First-principles data

Calculations on LaHAt2 (P63/mmc) with r2SCAN+D3(BJ) (remark: without LO-TO splitting) yield a highest zone-center phonon frequency of 818 cm⁻¹.
In experiments on WSi2 (I4/mmm), the highest zone-centre phonon is 450 cm⁻¹ (film, Raman scattering). Calculations on C40 tungsten disilicide (-0.8% [11-20] uniaxial strain) with GGA-PBEsol (remark: without LO-TO splitting) yield a highest zone-center phonon frequency of 422 cm⁻¹.
With GGA-PBEsol, we obtain for InGa<sub>3</sub>P<sub>3</sub>As (Amm2, #38) (+1% [001] uniaxial strain) (remark: without LO-TO splitting) a highest zone-center phonon frequency of 355 cm⁻¹.
Calculations on Fe<sub>7</sub>Al<sub>2</sub> (P-3m1, #164) with EAM (force field) (remark: without LO-TO splitting) yield a highest zone-center phonon frequency of 332 cm⁻¹.
With r²SCAN, we obtain for K2SnSe3 (P-1) (-1.5% biaxial strain in the (001) plane, other dimensions held) (remark: without LO-TO splitting) a highest zone-center phonon frequency of 269 cm⁻¹.
With SevenNet-l3i5 (machine-learned potential), we obtain for HfCuSn (P-6m2, #187) (remark: without LO-TO splitting) a highest zone-center phonon frequency of 213 cm⁻¹.
With GGA-PBEsol, we obtain for V<sub>2</sub>Rh (Fd-3m, #227) (at the lattice parameters of Fe<sub>2</sub>Rh) (remark: without LO-TO splitting) a highest zone-center phonon frequency of 553 cm⁻¹.
Calculations on B3AlP3As (Amm2) (at 1.5 GPa) with GFN1-xTB (tight binding) (remark: without LO-TO splitting) yield a highest zone-center phonon frequency of 710 cm⁻¹.
With MACE-MPA-0 (machine-learned potential), we obtain for NiAu<sub>4</sub>Ag (P4/mmm, #123) (+4.5% shear deformation between [100] and [001]) (remark: without LO-TO splitting) a highest zone-center phonon frequency of 182 cm⁻¹.
With r²SCAN, we obtain for TiZnIn<sub>2</sub> (P4/mmm, #123) (at the lattice parameters of ScZnIn<sub>2</sub>) (remark: doubtful: differences from other cells or methods may come from unequal k-meshes, smearings or other settings; without LO-TO splitting) a highest zone-center phonon frequency of 195 cm⁻¹.
With HSE, we obtain for D1a MoNi<sub>4</sub> (remark: without LO-TO splitting) a highest zone-center phonon frequency of 262 cm⁻¹.
With PET-OMAD-S (machine-learned potential), we obtain for Al<sub>3</sub>BPAsSb<sub>2</sub> (Amm2, #38) (remark: without LO-TO splitting) a highest zone-center phonon frequency of 523 cm⁻¹.